trigonal Ti24Al8C15P in P3m1 by r2SCAN => lattice constant a 6.191 Å, lattice constant c 18.66 Å
monoclinic ordered Ga1.25Al0.75NP in Pm by r2SCAN => lattice constant a 6.072 Å, lattice constant b 3.500 Å, lattice constant c 11.53 Å
tetragonal Ti2MoNi9 in P4/mmm by r2SCAN => lattice constant a 3.578 Å, lattice constant c 10.79 Å
trigonal ordered Ga0.5Al0.5Te0.375Se0.625 in P3m1 by r2SCAN+D3(BJ) => lattice constant a 3.874 Å, lattice constant c 33.16 Å
rhombohedral Y3ScO6 in R-3, yttrium-site hafnium, 1 out of 12 by HSE06 => lattice constant a 9.363 Å, lattice constant c 11.00 Å, mean distance from the doped site to its 6 nearest neighbours 2.117 Å, change in volume per atom -0.818 %
trigonal AgCu3Al6 in P3m1, aluminum-site indium (site 4 of 6), 1 out of 24 by r2SCAN => lattice constant a 4.186 Å, lattice constant c 10.22 Å, mean distance from the doped site to its 6 nearest neighbours 2.636 Å, change in volume per atom 1.343 %
orthorhombic SrV3O7 in Pmmn, vanadium-site iron (10-fold site), 1 out of 12 by r2SCAN => lattice constant a 5.277 Å, lattice constant b 10.44 Å, lattice constant c 5.427 Å, mean distance from the doped site to its nearest neighbour 1.710 Å, change in volume per atom -0.031 %
trigonal ordered Ta0.5Nb0.5W1.75Mo0.25 in P3m1, niobium-site hafnium (14-fold site), 1 out of 6 by r2SCAN => lattice constant a 4.540 Å, lattice constant c 11.10 Å, mean distance from the doped site to its 14 nearest neighbours 2.983 Å, change in volume per atom 0.334 %
ferroelectric LiNbO3 in R3c, Rh substituting for Li, 1 in 14 by r2SCAN => lattice constant a 5.153 Å, lattice constant c 13.94 Å, mean distance from the doped site to its 6 nearest neighbours 2.258 Å, change in volume per atom 0.978 %
hexagonal SrPtCu4 in P-6m2 by PBEsol => lattice constant a 5.190 Å, lattice constant c 4.083 Å
monoclinic ordered BeGeP0.5As1.5 in C2, germanium-site indium, dopant: In, 12.5% by r2SCAN => lattice constant a 12.09 Å, lattice constant b 5.356 Å, lattice constant c 5.352 Å, mean distance from the doped site to its 4 nearest neighbours 2.562 Å, change in volume per atom 1.378 %
tetragonal ordered Cd0.75Zn0.25Te in P-4m2 by r2SCAN => lattice constant a 4.546 Å, lattice constant c 12.96 Å
monoclinic Cr5S8 in C2/m, sulfur-site phosphorus (site 2 of 3), 1 out of 16 by r2SCAN (remark: not the ground state) => lattice constant a 11.20 Å, lattice constant b 6.857 Å, lattice constant c 8.055 Å, mean distance from the doped site to its 3 nearest neighbours 2.355 Å, change in volume per atom -0.733 %
NaBC in P63/mmc by r2SCAN => lattice constant a 2.807 Å, lattice constant c 8.313 Å
hexagonal La3MnGaSe7 in P63 by r2SCAN (remark: not the ground state) => lattice constant a 10.61 Å, lattice constant c 6.459 Å; vs experiment: a = 10.589, c = 6.346 Å (293 K, diffraction)
alpha-mercury sulfide, sulfur-site carbon, 1 out of 12 by r2SCAN+D3(BJ) => lattice constant a 4.128 Å, lattice constant c 9.406 Å, mean distance from the doped site to its 2 nearest neighbours 2.112 Å, change in volume per atom -3.215 %
M-type gadolinium tantalate, tantalum-site platinum, 1 out of 4 by PBEsol => lattice constant a 6.932 Å, lattice constant b 10.94 Å, lattice constant c 5.059 Å, mean distance from the doped site to its 4 nearest neighbours 1.950 Å, change in volume per atom -0.168 %
orthorhombic Y5Co2Si in Fmmm by r2SCAN => lattice constant a 10.48 Å, lattice constant b 10.49 Å, lattice constant c 13.44 Å
Sr2GeO4 in P21/c by PBEsol => lattice constant a 5.822 Å, lattice constant b 7.186 Å, lattice constant c 11.02 Å, β of the conventional cell 116.7 °
orthorhombic aluminum arsenate in Cmmm, oxygen-site chlorine (next to 2 Al and 1 As), 1 out of 32 by r2SCAN => lattice constant a 6.148 Å, lattice constant b 6.317 Å, lattice constant c 2.870 Å, mean distance from the doped site to its 3 nearest neighbours 2.159 Å, change in volume per atom 3.769 %
triclinic Sn4Si4C5Ge3 in P1, silicon-site iron (site 2 of 4), 1 out of 8 by r2SCAN => lattice constant a 3.537 Å, lattice constant b 6.457 Å, lattice constant c 12.20 Å, mean distance from the doped site to its 2 nearest neighbours 1.970 Å, change in volume per atom -0.792 %
tetragonal RuPtNi2Al4 in P4/mmm by r2SCAN => lattice constant a 4.170 Å, lattice constant c 5.845 Å
monoclinic SrBi2O4 in C2/m by r2SCAN+rVV10 => lattice constant a 19.22 Å, lattice constant b 4.328 Å, lattice constant c 5.990 Å; vs experiment: a = 19.301, b = 4.356, c = 6.105 Å (X-ray powder diffraction, on the paper's own axes)
Zr2Ta2MoC5 in Imm2 by r2SCAN => lattice constant a 3.202 Å, lattice constant b 4.535 Å, lattice constant c 16.03 Å
tetragonal Sc2Cu2In in P4/mbm by r2SCAN (remark: doubtful: the k-mesh, or the interpolation on it, may be too coarse) => lattice constant a 7.181 Å, lattice constant c 3.474 Å
Ba4Bi2O in P21/m by r2SCAN => lattice constant a 7.428 Å, lattice constant b 7.740 Å, lattice constant c 10.46 Å
Pt5Al3 in Pbam, Ag substituting for Pt (next to 5 Al and 7 Pt), 1 in 20 by r2SCAN => lattice constant a 5.432 Å, lattice constant b 10.80 Å, lattice constant c 3.984 Å, mean distance from the doped site to its 12 nearest neighbours 2.791 Å, change in volume per atom 0.507 %
hexagonal Rb2K4SbBi in P-6m2, rubidium-site barium (next to 3 Bi and 6 K), 1 out of 6 by r2SCAN => lattice constant a 6.285 Å, lattice constant c 10.93 Å, mean distance from the doped site to its 9 nearest neighbours 3.929 Å, change in volume per atom 0.143 %
tetragonal HfTi2N3 in P4/nmm, nitrogen-site oxygen (next to 6 Ti), 1 out of 24 by r2SCAN => lattice constant a 3.082 Å, lattice constant c 13.05 Å, mean distance from the doped site to its 6 nearest neighbours 2.251 Å, change in volume per atom 0.188 %
rhombohedral Mn4CrSe8 in R-3m, manganese-site cadmium (site 1 of 2), 1 out of 8 by r2SCAN => lattice constant a 7.378 Å, lattice constant c 18.15 Å, mean distance from the doped site to its 6 nearest neighbours 2.722 Å, change in volume per atom 2.182 %
RbLiZnO2 in C2/m, In substituting for Zn, 1 in 6 by r2SCAN => lattice constant a 10.99 Å, lattice constant b 3.435 Å, lattice constant c 8.530 Å, mean distance from the doped site to its 4 nearest neighbours 2.175 Å, change in volume per atom 4.809 %
MoWPt2Pd2 in Pmm2 by PBEsol => lattice constant a 2.746 Å, lattice constant b 3.923 Å, lattice constant c 16.41 Å, density 16.58 g/cm³, mean distance to the nearest neighbour 2.711 Å, mean distance from W to its 12 nearest neighbours 2.748 Å